the zinc iron oxide ZnFe₂O₄ (I4₁/amd, no. 141) was studied in MACE-MPA-0 (machine-learned potential) (remark: doubtful), where its VRH shear modulus G equals 67.63 GPa, its VRH Young's modulus equals 177.1 GPa, its ν_VRH equals 0.309, its longitudinal wave velocity of the polycrystalline aggregate equals 6.976 km s⁻¹, its transverse sound velocity vt of the polycrystalline aggregate equals 3.665 km s⁻¹ and its Debye temperature ΘD from the average sound velocity equals 542.8 K. Experiment gives ZnFe2O4 (Fd-3m) a shear modulus of 62.5 GPa (single crystal, Hill average of ultrasonic elastic constants of Watanabe et al.), a longitudinal speed of sound of 7.276 km/s (Hill average of ultrasonic elastic constants of Li et al.), a transverse speed of sound of 3.425 km/s (single crystal, Hill average of ultrasonic elastic constants of Watanabe et al.) and a Debye temperature of 518.8 K (single crystal, from elastic constants, from ultrasonic elastic constants of Watanabe et al.).
Within r2SCAN, HfTa₃Zn₈ intermetallic (P3m1, no. 156) is found to have a theoretical electronic band gap of 0.00 eV.
Nb₂MoIr₃Co₆ intermetallic (Pmmm, no. 47) (ε_biax = +2.4% in the (001) plane) was studied in r2SCAN (remark: doubtful), where its mean atomic volume equals 13.2 Å^3/atom.
Within mBJ, Al₄AsGa₂P₅ (Cm, no. 8) (+3% biaxial (001) strain at constant perpendicular cell length) is found to have a hole effective mass mh* harmonically averaged over directions of 0.358 m0.